First-principles data

With r2SCAN-L, we obtain for Mg2Au3Ag4 in C2/m (remark: doubtful: it includes the strain energy of another functional's geometry) a ΔE_f of -0.23 eV/atom.
Calculations on the neutral point defect V_{Si} (site 1 of 8) in Zr₂Ti₅NiSi₈ in Pm (32-atom supercell) with HSE yield a N(E) within ~0.4 eV of E_F of 0.408 states/eV per atom.
Calculations on BaSrCu₂Ge₆ in Amm2 with r²SCAN yield a N(E) within ~0.4 eV of E_F of 0.227 states/eV per atom, a VRH shear modulus G of 37.80 GPa, a Young's modulus (Voigt–Reuss–Hill average) of 95.85 GPa, an energy of mixing ΔE_mix (reference states: SrCuGe₃ and BaCuGe₃, both in space group I4mm) of 2.634 meV atom⁻¹, a Poisson's ratio ν_H in the Hill approximation of 0.268 and a v_L (polycrystal) of 4.330 km/s.
Calculations on the (11-20) surface of eta-Ti3N2 in R-3m (4.5 Å film) with HSE yield a work function of 2.97 eV.
Calculations on the point defect Sn_{Pd} in TiPd₂ in I4/mmm (site fraction 1/18) with r²SCAN yield a lattice constant a of 3.277 Å, a lattice constant c of 8.628 Å, an avg. dopant–NN distance (14 neighbors) of 2.929 Å and a ΔV/V (per-atom volumes) of 1.425 %.
Calculations on ScGe in Pnma with HSE yield a N(E) within ~0.4 eV of E_F of 0.365 states/eV per atom.
With SevenNet-0 (machine-learned potential), we obtain for the (110) face of ordered CoGa₀.₇₅Al₀.₂₅ in P4/mmm (4.0 Å slab) a surface energy σ of 1.66 J/m^2.
With optPBE-vdW, we obtain for the point defect Nb_{Zr} in Zr₂PdAl₃ in R-3m (site fraction 1/8) a N(E) within ~0.4 eV of E_F of 0.866 states/eV per atom.
With GGA-PBEsol, we obtain for BaSrPdAl in R3m (remark: without LO-TO splitting) a highest optical phonon frequency at Γ of 269 cm^-1.
With GGA-PBEsol, we obtain for the (11-20) face of LiZrSe₂ in P-3m1 (11.0 Å slab) a work function of 4.22 eV.
Calculations on the (100) face of YPdBi₂ in P4/nmm (6.9 Å slab) with GGA-PBEsol yield a surface energy σ of 0.88 J/m^2.
With PET-OMat-S (machine-learned potential), we obtain for La2Pt2SbP in P3m1 a B_0 of 93 GPa.
Calculations on the (110) face of ZnV₂O₆ in Amm2 (5.6 Å slab) with vdW-DF-cx yield a computed lowest direct band-gap energy E_dir of 1.931 eV. Experimentally, bulk ZnV2O6 (C2/m) has a smallest direct gap of 2.6 eV (powder, diffuse reflectance).
With r²SCAN, we obtain for the neutral point defect Ru_{Sc} in ScRu₂Ge₂ in I4/mmm (25-atom supercell) an average outward movement of the atoms coordinating the defect site of 0.009 Å and a maximum atomic displacement in the host lattice of 0.190 Å.
Calculations on a sheet of GeS in P63mc (1 layer) with rVV10 yield a ⟨d_NN⟩ of 2.446 Å, a geometric thickness (center to center of the outermost atoms) of 1.360 Å and a lattice constant a of 3.521 Å.
Calculations on Pt₂Si₃ in P6₃/mmc with HSE12s yield a N(E) within ~0.4 eV of E_F of 0.218 states/eV per atom.
With DFT-LDA, we obtain for the (010) surface of Cs2Li3I5 in C2/m (4.7 Å film) (remark: doubtful: it includes the strain energy of another functional's geometry) a surface energy σ of 0.22 J/m^2.
With DFT-LDA, we obtain for an isolated sheet of HfPt₃Se₈ in C2/m (2L) a valence band maximum below the vacuum level of 5.39 eV.
With r²SCAN, we obtain for Br substituting for S (next to 1 Mg and 3 Y) in Mg2Y3CrS8 in R-3m (1 in 16) a lattice constant a of 7.822 Å, a lattice constant c of 18.66 Å, an avg. dopant–NN distance (4 neighbors) of 2.851 Å and a ΔV/V (per-atom volumes) of 1.420 %.
Calculations on the (001) face of NiVO₄ in C2/m (18.0 Å slab) with SevenNet-0 (machine-learned potential) yield a surface energy σ of 0.35 J/m^2.
With GGA-PBEsol, we obtain for the neutral point defect Heᵢ in LaSnBi₂ in P4/mmm (32-atom supercell) a N(E) within ~0.4 eV of E_F of 0.596 states/eV per atom.
Calculations on the (100) surface of Mg2Zn3S4Se in I-4m2 (3.9 Å film) with PET-MAD-S 1.6 (machine-learned potential) yield a surface energy σ of 0.47 J/m^2.
With r²SCAN, we obtain for a neutral Zr vacancy (site 1 of 2) in Zr2InS4 in P2/m (28-atom cell) an average outward movement of the atoms coordinating the defect site of 0.149 Å and a maximum atomic displacement in the host lattice of 0.830 Å.
With GGA-PBEsol, we obtain for In₂HfSiO₇ in Cm a lowest optical-branch frequency at the BZ center (negative for an imaginary mode) of 75.07 cm^-1.